1. W2B3 (space group Imm2, orthorhombic): r2SCAN lattice constant a 3.035 Å, lattice constant b 3.081 Å, lattice constant c 10.37 Å
2. Cu5Sn (space group F-43m, cubic), cadmium atom occupying a tin lattice site (Cd_Sn), 1 out of 4: r2SCAN lattice constant a 6.846 Å, mean distance from the doped site to its 16 nearest neighbours 2.853 Å, change in volume per atom -0.201 %
3. SnGe6S3Te4 (space group Cm), N substituting for S (next to 3 Ge), 1 in 6: PBEsol lattice constant a 7.104 Å, lattice constant b 27.19 Å, lattice constant c 4.155 Å, mean distance from the doped site to its 3 nearest neighbours 1.922 Å, change in volume per atom -1.899 %
4. V5P3 (space group P63/mcm): r2SCAN lattice constant a 6.910 Å, lattice constant c 4.780 Å
5. MgCoGa2, (010) film, ≈7-Å-thick layer, indices in the ordered crystal's lattice basis: PBEsol lattice constant a 5.093 Å, lattice constant b 7.950 Å, mean distance to the nearest neighbour 2.416 Å, height between the outermost atoms 6.829 Å
6. NbPdSi (space group Pnma), Pt substituting for Pd, 1 in 8: r2SCAN lattice constant a 6.458 Å, lattice constant b 3.763 Å, lattice constant c 7.443 Å, mean distance from the doped site to its 4 nearest neighbours 2.449 Å, change in volume per atom 0.089 %
7. Ti8N3O (space group C2/m): r2SCAN lattice constant a 9.539 Å, lattice constant b 5.966 Å, lattice constant c 7.025 Å
8. MgScZrIr (space group F-43m, cubic), lead atom occupying a magnesium lattice site (Pb_Mg), 1 out of 8: r2SCAN lattice constant a 6.728 Å, mean distance from the doped site to its 8 nearest neighbours 2.954 Å, change in volume per atom 1.303 %
9. Rb2PdF2Cl2 (space group Cmmm, orthorhombic): HSE06 lattice constant a 8.421 Å, lattice constant b 10.70 Å, lattice constant c 4.028 Å
10. PtNi7Ge5Si3 (space group Pm), Fe substituting for Ni (site 2 of 7), 1 in 14: r2SCAN lattice constant a 5.277 Å, lattice constant b 3.426 Å, lattice constant c 11.65 Å, mean distance from the doped site to its 10 nearest neighbours 2.524 Å, change in volume per atom -0.167 %
11. ZrVN2 (space group I41/amd, tetragonal), chromium atom occupying a vanadium lattice site (Cr_V), 1 out of 8: r2SCAN (remark: not the ground state) lattice constant a 4.445 Å, lattice constant c 8.782 Å, mean distance from the doped site to its 6 nearest neighbours 2.160 Å, change in volume per atom -0.119 %
12. WOCl4 (space group I4, tetragonal): r²SCAN+rVV10 lattice constant a 8.410 Å, lattice constant c 3.889 Å; vs expt.: a = 8.48, c = 3.995 Å (crystal structure determination)
13. AlB2 (space group P6/mmm, hexagonal): r2SCAN lattice constant a 2.994 Å, lattice constant c 3.267 Å; vs expt.: a = 3.005, c = 3.253 Å (X-ray powder diffraction)
14. KGeH3 (space group Pm, monoclinic), antimony atom occupying a germanium lattice site (Sb_Ge), 1 out of 6: HSE06 lattice constant a 7.417 Å, lattice constant b 4.740 Å, lattice constant c 5.472 Å, mean distance from the doped site to its 3 nearest neighbours 1.816 Å, change in volume per atom 1.709 %
15. Zn2SiF8 (space group C2/m, monoclinic): r2SCAN lattice constant a 8.735 Å, lattice constant b 6.462 Å, lattice constant c 4.206 Å, density 4.349 g/cm³, mean distance to the nearest neighbour 1.803 Å, β of the conventional cell 90.60 °
16. Zn2SbNi3O8 (space group R-3m), In substituting for Zn, 1 in 4: r2SCAN (remark: not the ground state) lattice constant a 5.956 Å, lattice constant c 15.01 Å, mean distance from the doped site to its 4 nearest neighbours 2.052 Å, change in volume per atom 3.011 %
17. PdAl3 (space group Pnma, orthorhombic): r2SCAN lattice constant a 6.708 Å, lattice constant b 7.718 Å, lattice constant c 5.015 Å
18. chalcopyrite CdSnP2 (space group I-42d), Ga substituting for Cd, 1 in 8: r2SCAN lattice constant a 5.932 Å, lattice constant c 11.52 Å, mean distance from the doped site to its 4 nearest neighbours 2.401 Å, change in volume per atom -0.702 %
19. RbMnO4 (space group Pnma, orthorhombic): HSE06 lattice constant a 9.625 Å, lattice constant b 5.894 Å, lattice constant c 7.759 Å; vs expt.: a = 9.541, b = 5.739, c = 7.636 Å (diffraction, on the paper's own axes)
20. wolframite-type MgMoO4: HSE06 lattice constant a 4.691 Å, lattice constant b 5.699 Å, lattice constant c 4.871 Å, β of the conventional cell 89.84 °
21. CuSe2 (space group P63/mmc, hexagonal): r2SCAN lattice constant a 3.838 Å, lattice constant c 9.744 Å, density 5.918 g/cm³, mean distance to the nearest neighbour 2.421 Å, shortest distance between two atoms 2.358 Å
22. MgSc6Ir5 (space group C2/m, monoclinic), rhodium atom occupying an iridium lattice site (Rh_Ir) (site 1 of 3), 1 out of 10: r2SCAN lattice constant a 7.926 Å, lattice constant b 13.86 Å, lattice constant c 4.598 Å, mean distance from the doped site to its 14 nearest neighbours 3.002 Å, change in volume per atom 0.110 %
23. BaPtBi3 (space group P1, triclinic): r2SCAN lattice constant a 6.631 Å, lattice constant b 6.640 Å, lattice constant c 7.133 Å
24. Ni, tin substitutional (Sn_Ni), 1 out of 27: r2SCAN lattice constant a 3.514 Å, mean distance from the doped site to its 12 nearest neighbours 2.538 Å, change in volume per atom 3.308 %
25. CoNiCuAl (space group F-43m, cubic): PBEsol lattice constant a 5.614 Å, density 7.815 g/cm³, mean distance to the nearest neighbour 2.431 Å, shortest distance between two atoms 2.431 Å
26. chalcopyrite CuGaSe2 (space group I-42d, tetragonal), vanadium atom occupying a copper lattice site, 1 out of 10: r2SCAN lattice constant a 5.656 Å, lattice constant c 11.06 Å, mean distance from the doped site to its 4 nearest neighbours 2.515 Å, change in volume per atom 1.352 %
27. Pb3S2Te (space group C2/c, monoclinic): r2SCAN lattice constant a 7.498 Å, lattice constant b 13.24 Å, lattice constant c 7.554 Å, density 7.657 g/cm³, mean distance to the nearest neighbour 2.974 Å, β of the conventional cell 109.8 °
28. chalcopyrite AgGaSe2 (space group I-42d), Pd substituting for Ag, 1 in 10: r2SCAN lattice constant a 6.022 Å, lattice constant c 10.89 Å, mean distance from the doped site to its 4 nearest neighbours 2.544 Å, change in volume per atom -0.748 %
29. Rb2VF4 (space group I4/mmm, tetragonal), cesium atom occupying a rubidium lattice site (Cs_Rb), 1 out of 8: r2SCAN lattice constant a 4.170 Å, lattice constant c 13.96 Å, mean distance from the doped site to its 9 nearest neighbours 2.994 Å, change in volume per atom 1.531 %
30. Ge2BiGaTe5 (space group R3m, rhombohedral), aluminum atom occupying a germanium lattice site (Al_Ge) (site 1 of 2), doped with 25% aluminum: r²SCAN+rVV10 lattice constant a 4.155 Å, lattice constant c 52.06 Å, mean distance from the doped site to its 3 nearest neighbours 2.757 Å, change in volume per atom -1.251 %
31. La2Rh3ZnSi4 (space group P-4m2, tetragonal): r2SCAN lattice constant a 4.228 Å, lattice constant c 9.980 Å
32. EuZn2Si2 (space group Fmmm, orthorhombic): PBEsol lattice constant a 5.860 Å, lattice constant b 5.865 Å, lattice constant c 10.17 Å, density 6.442 g/cm³, mean distance to the nearest neighbour 2.562 Å, mean distance from Si to its 5 nearest neighbours 2.456 Å